Computed values

BeSnP2 in Pna21
functional: DFT (r2SCAN)
lattice thermal conductivity in its best direction at 300 K by the Boltzmann equation in r2SCAN: 32.74 W/(m K)

WC-type MoN in P-6m2
functional: DFT (r2SCAN)
volume: 10.1 Å³/atom
experiment: MoN (P63mc): volume 10.01 Å³/atom (diffraction)

ThNiPb in F-43m
functional: DFT (r2SCAN)
shear modulus: 51 GPa
Young's modulus: 131 GPa

AcTe in Pm-3m
functional: DFT (r2SCAN)
largest atomic moment: 0.30 μB
magnetisation: 0.12 T
size of the spin polarisation at Fermi level: 0.00 %
lead of parallel spins over the best other order: 7 meV per magnetic atom

ScTaB4 in P6/mmm
functional: DFT (r2SCAN)
net magnetic moment: 0.00 μB/atom

MgNiO3 in R-3
functional: r2SCAN+U
bulk modulus: 187 GPa

Al7O3(PO4)5 in C2
functional: DFT (r2SCAN)
density: 2.64 g/cm³
energy above competing phases: 29 meV/atom
cohesive energy: 5.96 eV/atom

BaO in P63/mmc, carriers: electrons
functional: PBEsol, with the gap widened to HSE06's
electronic permittivity with the gap widened to HSE06's: 3.3
static permittivity with the gap widened to HSE06's: 38.0